At the PET-OMat-S+D3(BJ) (machine-learned potential) level, SnPtS4 (C2/m) shows a formation enthalpy of -0.51 eV/atom. According to PBEsol, η-Pd<sub>2</sub>Zr<sub>4</sub>O has a formation enthalpy of -1.23 eV/atom. At the rVV10 level, AuRbI<sub>3</sub> (C2/m, No. 12) (remark: doubtful: it includes the strain energy of another functional's geometry) shows a formation enthalpy of -0.96 eV/atom. According to BLYP, In<sub>2</sub>Cu<sub>3</sub>Pd<sub>3</sub> (Pmm2, No. 25) (remark: doubtful: it includes the strain energy of another functional's geometry) has a formation enthalpy of -0.15 eV/atom. In the lab, HfSiO4 (I41/amd) shows a formation enthalpy of -2050 kJ/mol, or -3.542 eV/atom (powder, 298 K, drop solution calorimetry). According to vdW-DF-cx, HfSiO4 (F-43m) (remark: doubtful: it includes the strain energy of another functional's geometry) has a formation enthalpy of -2.98 eV/atom. Measurements on TiSi2 (Fddd) find a formation enthalpy of -42.9 kcal/mol (orthorhombic). At the PET-OMAD-S (machine-learned potential) level, C54 titanium disilicide shows a formation enthalpy of -0.67 eV/atom. At the PBEsol level, GeSc<sub>2</sub>S<sub>4</sub> (I-4m2, No. 119) shows a formation enthalpy of -1.43 eV/atom. According to LDA, Ba<sub>4</sub>I<sub>7</sub>Cl (Pm, No. 6) has a formation enthalpy of -2.28 eV/atom. According to PET-OMAD-S (machine-learned potential), Cd<sub>2</sub>SSe (P4/mmm, No. 123) has a formation enthalpy of -0.49 eV/atom. At the PBEsol level, CrB-type ScSi (Cmcm) shows a formation enthalpy of -0.91 eV/atom. At the PBEsol level, TiZrPbSnO<sub>6</sub> (Pmm2, No. 25) shows a formation enthalpy of -2.44 eV/atom. At the PBE level, Al<sub>2</sub>Zr<sub>3</sub>Hf<sub>3</sub>N<sub>2</sub> (Amm2, No. 38) (remark: doubtful: it includes the strain energy of another functional's geometry) shows a formation enthalpy of -0.98 eV/atom. According to r2SCAN+D3(BJ), ZrHf<sub>4</sub>Se<sub>10</sub> (P-3m1, No. 164) has a formation enthalpy of -1.57 eV/atom. At the r2SCAN+rVV10 level, a 2D form of Mg<sub>3</sub>ICl<sub>5</sub> (P31m, No. 157) (1-layer) shows a formation enthalpy of -2.03 eV/atom. According to PET-OMat-S (machine-learned potential), spinel zirconium(IV) nitride has a formation enthalpy of -1.60 eV/atom. According to PW91, RuB<sub>2</sub> (ruthenium diboride) (Pmmn, No. 59) (remark: doubtful: it includes the strain energy of another functional's geometry) has a formation enthalpy of -0.27 eV/atom.